First-principles data

trigonal TiVMo2N4 (P3m1), Sn_V defect, 1 in 4 / r²SCAN (remark: doubtful: the cells may differ in a second way, such as a distortion that only some of them made, so their differences needn't come from the stated change) / density of states within about 0.4 eV of the Fermi level 0.415 states/eV per atom
tetragonal La3ZnIn2 (P4/mmm) / WC / energy of formation -0.40 eV per atom
Ti6NO2 (P-31m) / r²SCAN / volume 12.1 Å³ per atom
orthorhombic ordered W0.5Mo0.5SSe (Pmn2_1) / HSE / calculated widest gap near the Fermi level 1.442 eV / calculated gap between filled and empty levels 1.442 eV [expt.: W0.5Mo0.5SSe (alloy, P63/mmc): optical gap 1.74 eV (nanostructure, UV-Vis absorbance)]